First-principles data

AgZnNbO4 in I-4 by PBEsol => heat of formation -1.7 eV atom⁻¹
Zn₄S₂SeTe in Aem2, No. 39 by HSE06 => mass density 4.851 g cm⁻³, mean nearest-neighbor separation 2.405 angstrom, lattice parameter along the a axis 8.043 angstrom, lattice constant b 8.027 angstrom, c-axis length 11.29 angstrom
Dy₃Zn₃Si₂Ge in P-62m, No. 189 by HISS => computed band gap 0.0 eV
Ti₃RuRh₂ in P4/mmm, No. 123 by PBEsol => average DOS within approximately ±0.2 eV of the Fermi level 1.014 states/eV per atom
Cu₂SiP₂ in I-42d, No. 122 by mBEEF => computed band gap 0.0 eV
kesterite-type Cu₂ZnSiS₄ by LDA => computed min. direct gap 1.545 eV [experimental value: Cu2ZnSiS4 (wurtz-stannite, Pmn21): smallest direct gap = 3.48 eV (single crystal, E parallel to c, extrapolated to 0 K, piezoreflectance)]
MgLi2SiTe4 in I-42m by r²SCANh => computed band gap 2.4 eV
Co2P2O7 in C2/m, spins parallel by PBEsol => cell volume per atom 11 Å^3/atom [experimental value: Co2P2O7 (C2/m): volume = 11.36 Å³/atom (298 K, diffraction)]
MgS in P63mc, started as P63mc by PBEsol => computed band gap 3.3 eV
MgTi₂O₄ in Fd-3m, No. 227, +2.4% uniaxial strain along [111], other dimensions held by r²SCAN => average DOS within approximately ±0.4 eV of the Fermi level 0.615 states/eV per atom, total energy per atom referenced to zero strain 4.944 meV atom⁻¹, uniaxial stress (tension positive) 6.542 GPa
MgGeO₃ in R32, No. 155 by rigid-ion Morse (force field) (remark: without LO-TO splitting) => highest Γ-point phonon frequency 847 cm⁻¹ [experimental value: MgGeO3 (R-3): highest zone-centre phonon = 719 cm⁻¹ (powder, 293 K, Raman spectroscopy)]
CSe₂ in P4₂/mnm, No. 136 by rVV10 => elastic constant C33 10.89 GPa, elastic constant C44 3.20 GPa, VRH Poisson's ratio 0.380
Zr₂I₅F in Amm2, No. 38 by vdW-DF3-opt2 => heat of formation -1.6 eV atom⁻¹
Sr₂AuSbO₆ in C2/m, No. 12, on the lattice of Sr2AuBiO6 by PBEsol => direction-averaged hole mass mh (harmonic mean) 3.349 m0, GH 36.32 GPa, isotropic Young's modulus in the Voigt–Reuss–Hill (VRH) scheme 95.90 GPa, VRH Poisson's ratio 0.320, longitudinal wave speed cL in a polycrystal 4.593 km/s
AsTe₂ in C2/m, No. 12, -2% uniaxial strain along [100] by rev-vdW-DF2 => lattice parameter along the a axis 17.17 angstrom, lattice constant b 4.167 angstrom, c-axis length 12.87 angstrom, mass density 5.971 g cm⁻³, mean nearest-neighbor separation 2.714 angstrom, minimum first-shell distance around Te 2.666 angstrom
Ir2PtAl3 in P4/mmm by HSE12 => average DOS within approximately ±0.2 eV of the Fermi level 0.137 states/eV per atom